Simulation summary

CaHg2As2 (space group I4/mmm); LDA (remark: doubtful: it relaxed to a cell whose proportions differ from the given one's by over 8%); energy of formation: -0.3 eV per atom
InGa4P2Sb3 (space group R3m, No. 160), +1.5% biaxial strain in the (0001) plane; r2SCAN; density of states within about 0.2 eV of the Fermi level: 0.025 states/eV per atom
TiWC (space group P3m1, No. 156); r2SCAN; volume: 12 Å³ per atom
NiBr2, two-dimensional structure, -1% uniaxial strain in its plane, at right angles to a shortest lattice vector; PBEsol; ionization potential: 5.7 eV
HfTi3O8 (space group P2/m), -1.2% biaxial strain in the (001) plane; PET-MAD-S 1.6 (machine-learned potential); energy relative to the unstrained cell: 3.160 meV/atom; mean in-plane stress, positive in tension: -3.792 GPa
BaSrRu2O6 (space group P4/mmm, No. 123); PBEsol (remark: doubtful: it includes the strain energy of another functional's geometry); energy of formation: -1.8 eV per atom
Fe3Co2Mn (space group P4/mmm, No. 123), -2% biaxial strain in the (001) plane; PET-OMat-S (machine-learned potential); energy relative to the unstrained cell: 7.379 meV/atom; mean in-plane stress, positive in tension: -5.210 GPa
InGa2As2Sb (space group Imm2, No. 44), +2% biaxial strain in the (001) plane; LDA; energy relative to the unstrained cell: 5.735 meV/atom; mean in-plane stress, positive in tension: 1.744 GPa
Bi3Sb (space group Cm, No. 8); AM05; volume: 34 Å³ per atom
InSbNi2O6 (space group R3, No. 146); PBEsol; energy of formation: -1.2 eV per atom
TiVO4 (space group Cmmm), +3% biaxial strain in the (001) plane; PBE; lattice constant a: 6.714 Å; lattice constant b: 6.775 Å; lattice constant c: 2.862 Å; density: 4.153 g/cm³; mean distance to the nearest neighbour: 1.933 Å; shortest distance from O to its first shell of neighbours: 1.924 Å
MgTc4O8 (space group R-3m, No. 166); MS2; density of states within about 0.4 eV of the Fermi level: 0.345 states/eV per atom
Ti4W3IrSi8 (space group Pm, No. 6), +1% uniaxial strain along [010]; r2SCAN; density of states within about 0.4 eV of the Fermi level: 0.587 states/eV per atom; energy relative to the unstrained cell: 0.566 meV/atom; uniaxial stress, positive in tension: 0.802 GPa
VTi2ZrN4 (space group P2/m, No. 10), -2% biaxial strain in the (010) plane; PBE; density of states within about 0.2 eV of the Fermi level: 0.419 states/eV per atom; spin polarisation near the Fermi level: 4.24 %; largest spin moment on one atom: 1.235 μB
ZnSnO3 (space group Pnma, No. 62); PBE; volume: 12 Å³ per atom
GeBi2Se2Te2 (space group Imm2, No. 44); PBEsol; energy of formation: -0.1 eV per atom
HCl (space group I4mm, No. 107), at 4 GPa; GW (G0W0@LDA); computed band gap: 7.5 eV
cubic perovskite PbVO3; r²SCAN+rVV10; computed band gap: 0.0 eV
beta-Y2Si2O7, +3.38% shear strain between [010] and [100]; PBE; mean distance to the nearest neighbour: 1.758 Å; shortest distance from Y to its first shell of neighbours: 2.232 Å; longest distance from Y to its first shell of neighbours: 2.351 Å
Ta3Si5 (space group P4/mmm, No. 123); PET-OMAD-S (machine-learned potential); lowest optical phonon at the zone centre (negative if imaginary): 52.06 cm⁻¹
Li2HfN2 (space group P-3m1); MACE-MPA-0 (machine-learned potential); shear modulus (Hill average): 127.0 GPa; Young's modulus (Hill average): 297.3 GPa; elastic constant C11: 364.6 GPa; elastic constant C12: 60.34 GPa; elastic constant C13: 65.54 GPa; elastic constant C33: 257.1 GPa
Nb2CSi (space group R-3m, No. 166); LAK; density of states within about 0.2 eV of the Fermi level: 0.580 states/eV per atom; mean Fermi velocity: 4.753 10⁵ m/s
CsRbGe2I6 (space group P4/mmm, No. 123); PBEsol (remark: doubtful: the gap is so narrow that the bands may be inverted); hole mass (harmonic mean over directions): 0.026 m_e
alpha-quartz SiO2; LDA; volume: 12 Å³ per atom [expt.: volume = 12.56 Å³/atom (298 K, diffraction)]